Computed values

triclinic Al1 Na1 O8 Si3 (P1, #1) by r²SCAN -> theoretical density 2.37 g cm⁻³, cohesive energy E_c 6.17 eV atom⁻¹ [experimental value: Al1 Na1 O8 Si3 (albite, triclinic, P-1): density = 2.61 g/cm³]
orthorhombic Mo1 Ni2 O4 (Cmmm, #65) by r2SCAN+U -> theoretical density 5.96 g cm⁻³
tetragonal Sr1 Te2 (I4/mcm, #140) by r2SCAN+rVV10 -> heat of formation -1.3 eV atom⁻¹
tetragonal copper(I) perrhenate (I-4, #82) by r²SCAN -> volume per atom 23 Å3/atom
tetragonal Hf1 Ni9 Ti2 (P4/mmm, #123) by r²SCAN -> theoretical density 9.41 g cm⁻³, formation energy with respect to competing phases 27 meV/atom, cohesive energy E_c 5.25 eV atom⁻¹, D(E_F) 0.16 per eV per atom
cubic perovskite potassium tantalum oxide by G₀W₀@r2SCAN -> offset of the lowest direct bandgap above the fundamental bandgap in one-shot GW before excitonic corrections 0.70 eV
orthorhombic iron(III) phosphate (Pnma, #62) by r²SCAN -> volume per atom 17 Å3/atom [experimental value: FePO4 (P3121): volume = 13.62 Å³/atom (173 K, diffraction)]
triclinic titanium(III) chloride (P-1, #2) by r2SCAN+U+rVV10 -> magnetization M 0.0 μB per atom
Sc2NiSi2 (P4/mbm) by GGA-PBE -> volume per atom 16 Å3/atom
monoclinic O6 Sb1 Sc1 Sr2 (C2/m, #12) by HSE -> volume per atom 13 Å3/atom
Ba5NiZn2 (Fmmm) by r²SCAN -> heat of formation 0.0 eV atom⁻¹
tetragonal Li3 Mg4 Sm1 (I-42d, #122) by r²SCAN (remark: 4f moments left out) -> magnetization M 0.0 μB per atom
CaCu5-type LaCo5 by r²SCAN -> theoretical density 8.13 g cm⁻³, cohesive energy E_c 4.55 eV atom⁻¹, D(E_F) 0.773 per eV per atom [experimental value: density = 8.05 g/cm³ (CaCu5 type)]
tetragonal Nb2 O3 Ti1 (P4/mmm, #123) by r2SCAN+U -> magnetization M 0.0 μB per atom
rhombohedral Bi1 Gd1 Se3 (R3c, #161) by r2SCAN+rVV10 -> theoretical density 6.66 g cm⁻³, formation energy with respect to competing phases 70 meV/atom, cohesive energy E_c 4.22 eV atom⁻¹
rhombohedral K1 S2 Sm1 (R-3m, #166) by GGA-PBE -> theoretical density 3.84 g cm⁻³, formation energy with respect to competing phases -174 meV/atom